Calculations on CdZn5O6 (space group Cm) with TPSSh yield a calculated largest Eg near the Fermi energy of 1.231 eV and a calculated HOMO-LUMO energy gap ΔEHL of 1.231 eV. Calculations on Ti_Ni in O1-NiO2 (1 of 9 replaced) with r2SCAN+D3(BJ) yield a calculated largest Eg near the Fermi energy of 1.033 eV and a calculated HOMO-LUMO energy gap ΔEHL of 1.033 eV. Calculations on Mg_Zn (next to 3 S and 1 Te) in Zn3S2Te (space group R3m) (1 of 12 replaced) with HSE yield a calculated largest Eg near the Fermi energy of 1.414 eV and a calculated HOMO-LUMO energy gap ΔEHL of 1.414 eV. Calculations on Cs16SeCl11Br4 (space group C2/m) with HSE12s yield a calculated largest Eg near the Fermi energy of 2.640 eV, a calculated HOMO-LUMO energy gap ΔEHL of 1.664 eV and a maximum atom-resolved spin moment of 0.878 Bohr magnetons. With r²SCAN, we obtain for Te_Se (next to 1 Se) in LaSe2 (space group P21/c) (1 of 16 replaced) a calculated largest Eg near the Fermi energy of 0.351 eV and a calculated HOMO-LUMO energy gap ΔEHL of 0.351 eV. Measurements on LaSe2 (P21/c) find a band gap of 1.06 eV (film, optical transmission). Calculations on Pt_Ni in BaNiO3 (space group P63mc) (1 of 6 replaced) with DFT-LDA yield a calculated largest Eg near the Fermi energy of 0.893 eV and a calculated HOMO-LUMO energy gap ΔEHL of 0.893 eV. With HSE, we obtain for Se substituting for N in SiN2 (space group Pa-3) (1 in 16) a calculated largest Eg near the Fermi energy of 2.800 eV, a calculated HOMO-LUMO energy gap ΔEHL of 1.502 eV, a net spin magnetisation per cell of 1 Bohr magnetons and a maximum atom-resolved spin moment of 0.312 Bohr magnetons. With HSE, we obtain for Sc2In3GaN6 (space group Pm) a calculated largest Eg near the Fermi energy of 1.457 eV and a calculated HOMO-LUMO energy gap ΔEHL of 1.457 eV. Calculations on Cl_N in wurtzite BN (2.78% Cl-doped) with HSE (remark: doubtful: the cell's symmetry or starting geometry may have kept it from a lower structure) yield a calculated largest Eg near the Fermi energy of 4.772 eV, a calculated HOMO-LUMO energy gap ΔEHL of 0.312 eV, a net spin magnetisation per cell of 2 Bohr magnetons and a maximum atom-resolved spin moment of 0.173 Bohr magnetons. In experiments on undoped BN (hexagonal, P63/mmc), the band gap is 6.4 eV (approximate). Calculations on Si_Sn (5-fold site) in Sr4Sn4O11 (space group Pm) (1 of 8 replaced) with HSE yield a calculated largest Eg near the Fermi energy of 1.814 eV and a calculated HOMO-LUMO energy gap ΔEHL of 1.814 eV. With HSE, we obtain for Si_S in sphalerite (ZnS) (1 of 16 replaced) a calculated largest Eg near the Fermi energy of 1.564 eV, a calculated HOMO-LUMO energy gap ΔEHL of 0.000 eV, a net spin magnetisation per cell of 2 Bohr magnetons and a maximum atom-resolved spin moment of 0.393 Bohr magnetons. Experimentally, undoped ZnS (F-43m) has a band gap of 3.7 eV (295 K, optical transmission). With LAK, we obtain for Vac_As⁰ (site 3 of 3) in GaAl5PAs5 (space group R3) (supercell of 24 atoms) a calculated largest Eg near the Fermi energy of 0.933 eV and a calculated HOMO-LUMO energy gap ΔEHL of 0.000 eV. Calculations on Nb_Sc in Sc4C3 (space group I-43d) (1 of 16 replaced) with HSE yield a calculated largest Eg near the Fermi energy of 0.597 eV and a calculated HOMO-LUMO energy gap ΔEHL of 0.000 eV. With r²SCAN, we obtain for N_O (site 8 of 8) in ordered Mg0.125Cd0.375Zn0.5O (space group Pm) (1 of 16 replaced) a calculated largest Eg near the Fermi energy of 0.543 eV and a calculated HOMO-LUMO energy gap ΔEHL of 0.543 eV. With PBE0-1/3, we obtain for ScInGaN3 (space group Cc) a calculated largest Eg near the Fermi energy of 4.705 eV and a calculated HOMO-LUMO energy gap ΔEHL of 4.705 eV. Calculations on Vac_In⁰ (site 1 of 6) in In3Se2S (space group P3m1) (supercell of 36 atoms) with HSE06+D3(BJ) yield a calculated largest Eg near the Fermi energy of 0.360 eV, a calculated HOMO-LUMO energy gap ΔEHL of 0.000 eV and a maximum atom-resolved spin moment of 0.192 Bohr magnetons.